Computed values

According to rVV10, trigonal Sn4TeS7 (space group No. 156) (+3% biaxial strain in the (0001) plane) (remark: doubtful: the gap is so narrow that the bands may be inverted) has an electron effective mass m* of 0.08 m_0.
At the MACE-MPA-0 (machine-learned potential) level, NaTiTa2O6 (space group Fm-3m) shows an incompressibility of 194 GPa.
According to DFT-r2SCAN, hexagonal CoCN2 (space group No. 194) has a V/N of 8.9 A^3/atom.
According to DFT-HSE06, tetragonal UCo5Si3 (space group No. 123) (+0.75% biaxial strain in the (001) plane) has a calculated band gap of 0.00 eV.
At the DFT-PBEsol level, PdNiPtSi2 (space group Pmc21) (-1.2% biaxial strain in the (100) plane) shows a V/N of 13.0 A^3/atom.
According to r2SCAN+SOC, rhombohedral Hf2GaC (space group No. 160) (at 6 GPa) (remark: doubtful: the average over energy may be far from the value at the Fermi level itself, and can even change the other way) has an average DOS within approximately ±0.2 eV of the Fermi level of 0.245 states/eV per atom.
At the r2SCAN+D3(BJ) level, monoclinic Au2SiO3 (space group No. 11) (remark: doubtful: it includes the strain energy of another functional's geometry) shows an E_f of -1.23 eV/atom.
At the PBE0 level, monoclinic HfTi3O8 (space group No. 8) (+2% biaxial strain in the (100) plane, other dimensions held) shows a calculated minimum direct band gap of 4.756 eV.
At the DFT-PBEsol level, LaIrPtSi2 (space group P4/nmm) shows an average DOS within approximately ±0.2 eV of the Fermi level of 0.361 states/eV per atom, an isotropic shear modulus μ (Hill approximation) of 86.02 GPa, a Young's modulus (Voigt–Reuss–Hill average) of 221.1 GPa, an elastic modulus C11 of 289.9 GPa, an elastic modulus C12 of 112.4 GPa and an elastic modulus C13 of 121.7 GPa.
According to vdW-DF-cx, cubic Ba2BiTaO6 has an electron effective mass m* of 0.70 m_0.
At the DFT-PBEsol level, monoclinic NiPd3Au2Sn8 (space group No. 6) shows an E_f of -0.38 eV/atom.
At the DFT-PBEsol level, tetragonal FePt3 (space group No. 139) shows a V/N of 14.3 A^3/atom. As measured, FePt3 (Pm-3m) has a volume of 14.42 Å³/atom (diffraction).
According to B3LYP, tetragonal Hg3S2Se (space group No. 115) has a calculated band gap of 0.36 eV.
At the DFT-r2SCAN level, rhombohedral Zr2NiGa3 (space group No. 166) shows a mass density of 7.733 g cm⁻³, an average nearest-neighbor distance ⟨dNN⟩ of 2.680 angstrom, an a-axis length of 5.221 angstrom, a unit-cell edge length c of 12.29 angstrom and an average Ni-site bond length (6 nearest neighbors) of 2.543 angstrom.
According to DFT-r2SCAN, monoclinic In3Ga2As5 (space group No. 5) has an electron effective mass m* of 0.02 m_0. In the lab, Ga0.4In0.6As (alloy, F-43m) shows an electron mass of 0.038 m_e (300 K, n-type, n = 1e18 to 1e19 cm-3, infrared reflectivity).
At the optPBE-vdW level, tetragonal CuAuInAlTe4 (space group No. 82) (+0.8% biaxial strain in the (110) plane) shows a V/N of 31.8 A^3/atom.
At the DFT-HSE06 level, tetragonal TiIr (space group No. 123) (-2.4% uniaxial strain along [001]) shows an average DOS within approximately ±0.2 eV of the Fermi level of 0.612 states/eV per atom, a Fermi velocity averaged over the Fermi surface of 5.469 10⁵ m/s and an applied uniaxial stress (σ > 0 for tension) of -6.074 GPa.
According to MS-PBEl, trigonal Cd2Al2S4Se (space group No. 164) (remark: doubtful: it includes the strain energy of another functional's geometry) has an E_f of -0.76 eV/atom.
According to DFT-PBEsol, Cr3N2 (space group R-3c) has an a-axis length of 4.654 angstrom, a unit-cell edge length c of 14.11 angstrom, a mass density of 6.927 g cm⁻³ and an average nearest-neighbor distance ⟨dNN⟩ of 1.903 angstrom.
According to DFT (LDA), CO2-III (at 8 GPa) has an electron effective mass m* of 1.04 m_0.
At the DFT-HSE06 level, tetragonal HfAuSiAs (space group No. 129) shows a calculated band gap of 0.00 eV.
According to rMS-RPBEl, Mn3NiSi4 (space group R3) (remark: doubtful: it includes the strain energy of another functional's geometry) has an E_f of -0.41 eV/atom.
At the DFT-r2SCAN level, ZrAgSn (space group I4/mmm) shows an average DOS within approximately ±0.2 eV of the Fermi level of 0.298 states/eV per atom.
According to DFT-HSE06, hexagonal ReMoP2 (space group No. 194) has an average DOS within approximately ±0.2 eV of the Fermi level of 0.287 states/eV per atom, an isotropic shear modulus μ (Hill approximation) of 147.3 GPa, a Young's modulus (Voigt–Reuss–Hill average) of 373.0 GPa, an elastic modulus C11 of 379.8 GPa, an elastic modulus C12 of 167.3 GPa and an elastic modulus C13 of 199.3 GPa.
At the BEEF-vdW level, trigonal Hf3ZrIn2C2 (space group No. 164) (P-3m1 order with 0% unlike pairs) (remark: doubtful: it includes the strain energy of another functional's geometry) shows an E_f of -0.71 eV/atom.
At the MS-B86bl level, Cd3PtGa3Ge2 (space group P-62m) (at 6 GPa) (remark: doubtful) shows an average DOS within approximately ±0.2 eV of the Fermi level of 0.400 states/eV per atom.
According to r2SCAN+SOC, NaK3ZrSe2S2 (space group Cmm2) has an E_f of -1.41 eV/atom.
At the r2SCAN+rVV10 level, trigonal Ga2B2N3As (space group No. 156) shows a V/N of 12.7 A^3/atom.
At the DFT-PBEsol level, chalcopyrite AgInSe2 (space group I-42d) (+0.8% uniaxial strain along [001]) shows a V/N of 27.3 A^3/atom. In experiments on unstrained AgInSe2 (I-42d), the volume is 27.00 Å³/atom (diffraction).
According to DFT-r2SCAN, InAgO (space group Cmme) (at 2.5 GPa) has a V/N of 17.4 A^3/atom.
At the DFT-HSE06 level, orthorhombic MnRhNiIn (space group No. 47) (remark: doubtful: it includes the strain energy of another functional's geometry) shows an E_f of -0.45 eV/atom.
At the DFT-r2SCAN level, orthorhombic Ni3C (space group No. 62) shows an E_f of 0.07 eV/atom. Experimentally, Ni3C (R-3c) has a formation enthalpy of 9.2 kcal/mol (298 K).